DFT results

When fcc calcium (under 4 GPa pressure) is calculated with MACE-MPA-0 (machine-learned potential), the V/N is 35.4 A^3/atom. When Ca (Fm-3m) at ambient pressure is measured, the volume is 43.93 Å³/atom (298 K, diffraction).
We ran SCAN on B2 ZrRu (remark: without LO-TO splitting) and found that its highest-frequency Γ mode without LO–TO splitting is 190 cm^-1.
We ran DFT (PBE) on A-type gadolinia and found that its maximum local spin moment is 6.884 μB.
We ran DFT (PBEsol) on O8 Ta1 V3 in Cmmm ((100)-plane biaxial strain: +1.6%) and found that its maximum local spin moment is 1.340 μB, its energy relative to the unstrained structure is 9.048 meV/atom and its mean in-plane stress (negative in compression) is 8.822 GPa.
We ran PW91 on R8 Ge in R-3 and found that its N(E) within ~0.2 eV of E<sub>F</sub> is 0.146 states/eV per atom.
We ran r2SCAN meta-GGA on S3 Sb2 Y4 in P-43m (remark: doubtful: it includes the strain energy of another functional's geometry) and found that its formation energy per atom is -1.27 eV per atom.
When Al2 Ga1 In1 O6 in R3 ((0001)-plane biaxial strain: -0.5%) is calculated with DFT (PBE), the strain perpendicular to the (0001) plane is 0.320 %.
When Ti3Ta2Al11 in P4mm is calculated with PET-MAD-S 1.6 (machine-learned potential), the V/N is 15.8 A^3/atom.